Computed values

β-SbO2 / r2SCAN+rVV10 / volume per atom: 12.7 Å^3/atom [experimental value: volume = 12.66 Å³/atom (diffraction)]
CsSbS2 [C2/c, No. 15] / the static χ⁽²⁾, static, by perturbation theory / largest zero-frequency second-harmonic coefficient d for co-polarized fields: 0.00 pm/V / static Kurtz–Perry effective NLO coefficient d_KP: 0.00 pm/V